Calculated properties

Crystal  Symmetry  Case  Theory  Volume [Å³ per atom]  observed
RuCo$_{11}$ intermetallic  Pmm2  -  MACE-MPA-0 (machine-learned potential)  11.2  -
CaFCl  P6$_{3}$/mmc  +2% (11$\bar{2}$0) biaxial strain  DFT (PBE)  19.1  unstrained CaFCl (P4/nmm): volume = 17.23 Å³/atom (diffraction)